Crystal & Symmetry & System & lab value & Method & Remark & Result \\
\hline
GeSiO₄ & P4̄2₁m & (001) biaxial strain, ε = +0.8% & - & SCAN & - & strain energy 1.302 meV/atom; mean in-plane normal stress in the tension-positive convention 3.643 GPa \\
CoNi₃Sn₂ & P3̄m1 & (0001) biaxial strain, ε = -1.2% & - & GGA-PBEsol & - & mean density of states in a window of roughly ±0.2 eV centred on E_F 0.656 states/eV per atom; strain energy 5.070 meV/atom; mean in-plane normal stress in the tension-positive convention -5.224 GPa \\
MgSn₂O₃ & C2/m & - & - & DSH & - & calculated band gap E_g 2.68 eV \\
Gd3NiAl3Ge2 & P-62m & - & - & GGA-PBEsol & - & reflectivity at 589 nm 52.45 %; real refractive index (589 nm) 3.738; extinction coefficient at 589 nm 2.999; real refractive index (193 nm) 1.199; extinction coefficient at 193 nm 2.228 \\
NbV₃ & P4/nmm & - & - & r²SCAN & without LO-TO splitting & highest Γ-point phonon frequency 271 cm-1 \\
ferrous pyrophosphate (Fe₂P₂O₇) & C2/m & -0.5% [010] uniaxial strain & - & r²SCAN & - & largest local magnetic moment (spin contribution) 3.691 μB \\
TiPdSi & Pnma & - & - & PBEsol+DMFT & - & highest long-lived on-site d-electron moment in the paramagnetic (PM) phase 0.109 μB; largest instantaneous d-shell magnetic moment 1.629 μB; quasiparticle mass enhancement 1/Z 1.155 \\
C5FeSe5 & C2/c & - & - & MGGAC & - & hole conductivity effective mass (directional harmonic mean) 1.303 m₀ \\
Zr2HgAl & P4/mmm & - & - & DFT-LDA & doubtful: it includes the strain energy of another functional's geometry & heat of formation -0.49 eV/atom \\
MnRuSi₄ & P4/mmm & keeping the MnFeSi₄ lattice & - & EV93 & - & mean density of states in a window of roughly ±0.2 eV centred on E_F 0.479 states/eV per atom \\
Ta3Nb2CrC6 & P3m1 & - & - & SCAN+rVV10 & - & calculated band gap E_g 0.00 eV \\
Cu2HgSnTe4 & Ama2 & - & - & SevenNet-l3i5 (machine-learned potential) & - & aggregate shear-wave velocity V_S 1.473 km s⁻¹; Debye temperature (elastic) 156.9 K \\
B2 nickel monoaluminide & - & - & band gap = 0 eV (CsCl structure, metallic, no gap) & HSE03 & - & calculated band gap E_g 0.00 eV \\
PbSrInSbO₆ & F4̄3m & keeping the PbSrBiSbO₆ lattice & - & WC & doubtful: the gap is so narrow that the bands may be crossed or inverted & calculated minimum direct band gap 0.103 eV \\
Zr₄TiTaN₆ & Amm2 & (100) biaxial strain, ε = +2% & - & GGA-PBEsol & - & mean density of states in a window of roughly ±0.4 eV centred on E_F 0.320 states/eV per atom; strain energy 15.76 meV/atom; mean in-plane normal stress in the tension-positive convention 11.27 GPa \\
Zr₈Ir₅RhCo₂ & Cm & - & - & HSE & doubtful: it includes the strain energy of another functional's geometry & heat of formation -0.78 eV/atom \\
Pt₅CuSi & P4/mmm & - & - & GGA-PBEsol & without LO-TO splitting & highest Γ-point phonon frequency 391 cm-1 \\
La4Zn4InGa3 & Pm & - & - & HSE & - & mean density of states in a window of roughly ±0.4 eV centred on E_F 0.432 states/eV per atom \\
Zr₃Se₂ & I4/mmm & - & - & rVV10 & - & mean density of states in a window of roughly ±0.2 eV centred on E_F 0.408 states/eV per atom; Hill-averaged shear modulus G_H 43.29 GPa; Hill-averaged Young's modulus 105.6 GPa; C11 166.1 GPa; C12 91.80 GPa; C13 29.91 GPa \\
In₂GaSbAs₄ & I4̄2m & - & - & DFT-LDA & - & mean density of states in a window of roughly ±0.2 eV centred on E_F 0.275 states/eV per atom \\
Ta₄TiCrFe₂ & P4/mmm & keeping the Ta₄TiNbFe₂ lattice & - & GGA-PBEsol & - & net magnetic moment μ 0.08 μ_B/atom \\
BaLuAgS₃ & Cmcm & (001) biaxial strain, ε = +0.5% & - & GGA-PBEsol & - & CBM effective mass 0.65 m₀ \\
ScSF & P63/mmc & - & - & HSE12 & - & calculated band gap E_g 2.91 eV \\
NaInAs & C2/m & - & - & BLYP & - & mean density of states in a window of roughly ±0.2 eV centred on E_F 0.080 states/eV per atom \\
As2O3 & P21/m & - & - & r²SCAN+D3(BJ) & doubtful & CBM effective mass 1.57 m₀ \\
Mo₄Cu₃ & Fmmm & uniaxial strain ∥ [001]: +3.6%, transverse dimensions constant & - & GGA-PBEsol & - & mean density of states in a window of roughly ±0.2 eV centred on E_F 0.630 states/eV per atom; strain energy 15.57 meV/atom; uniaxial normal stress (compression negative) 9.713 GPa \\
CaRhSe₃ & Cmcm & (001) biaxial strain, ε = -1% & - & r²SCAN & - & cell volume per atom 20.7 Å3/atom \\
HfNbS4 & P-3m1 & - & - & DFT-LDA & - & mean density of states in a window of roughly ±0.4 eV centred on E_F 0.366 states/eV per atom \\
CsAlTe₂ & Immm & pressurized to 4 GPa & - & MACE-MPA-0 (machine-learned potential) & - & cell volume per atom 34.7 Å3/atom \\
CeFe₃B₂ & P6/mmm & - & - & PET-OMat-S (machine-learned potential) & - & heat of formation -0.38 eV/atom \\
Sr₃Cr₂O₈ & R3̄m & +0.75% [0001] uniaxial strain & unstrained Sr3Cr2O8 (R-3m): volume = 13.89 Å³/atom (diffraction) & MACE-MPA-0 (machine-learned potential) & - & cell volume per atom 14.5 Å3/atom \\
NaFeHfTe₄ & Cm & - & - & GGA-PBEsol & - & heat of formation -0.51 eV/atom \\